DFT results

ordered SnS1.5Se0.5 in #8, 33% unlike-species pairs, Cm ordering by PBE+D3(BJ) -> a-axis length 24.39 Å, lattice parameter b 3.712 Å, unit cell dimension c 6.418 Å, ρ_calc 4.886 g/cm3, average distance from each atom to its closest neighbor 2.606 Å, conventional unit-cell parameter β 105.2 degrees
CuO2 in #227, under an applied pressure of 2 GPa by DFT-PBE -> magnetic moment per atom 0.33 μB/atom
Ag3Gd2RbTe5 in #63 by PBE+U -> a-axis length 4.607 Å, lattice parameter b 16.28 Å, unit cell dimension c 18.61 Å [experimental value: a = 4.548, b = 16.06, c = 18.417 Å (293 K, diffraction, on the paper's own axes)]
ordered Ga0.75In0.25Sb in #8 by DFT-PBE -> mean distance between the antimony site and the 4 closest atoms 2.738 Å
Ni2LaSi3 in #191, +2.4% (0001) biaxial strain, out-of-plane dimension fixed by DFT-PBEsol -> average distance from each atom to its closest neighbor 2.551 Å, shortest bond length from La to its first coordination sphere 3.069 Å, longest center-to-vertex distance in the La coordination polyhedron 3.271 Å
ordered GaTe0.25Se0.5S0.25 in #156, +1% strain along [11-20], no Poisson relaxation by SevenNet-l3i5+D3(BJ) (machine-learned potential) -> energy difference ΔE with respect to the unstrained lattice 0.492 meV atom⁻¹, σ_uniaxial (tensile > 0) 0.614 GPa
CrScGe2 in #63 by PET-OMat-S (machine-learned potential) -> cell volume per atom 18.1 Å^3/atom
Mg6S4TeSe in #143, (0001)-plane biaxial strain: -3.6% by PET-OMat-S (machine-learned potential) -> energy difference ΔE with respect to the unstrained lattice 17.39 meV atom⁻¹, direction-averaged in-plane stress σ_ip (positive for tension) -3.187 GPa
SnScSbS4, atomically thin sheet by HSEsol (remark: doubtful) -> valence band maximum below the vacuum level 5.62 eV
ordered Ge0.5Si0.5N in #160, (0001)-plane biaxial strain: +2% by MACE-MPA-0+D3(BJ) (machine-learned potential) -> cell volume per atom 13.4 Å^3/atom
zinc-blende HgSe in #216, +4.5% (001) biaxial strain, out-of-plane dimension fixed by DFT-PBEsol (remark: without LO-TO splitting) -> highest-frequency Γ mode without LO–TO splitting 99 cm^-1 [experimental value: unstrained HgSe (F-43m): highest zone-centre phonon = 133 cm⁻¹ (90 K, Raman scattering)]
InGa in C2/m by PET-OMat-S (machine-learned potential) -> heat of formation 0.04 eV per atom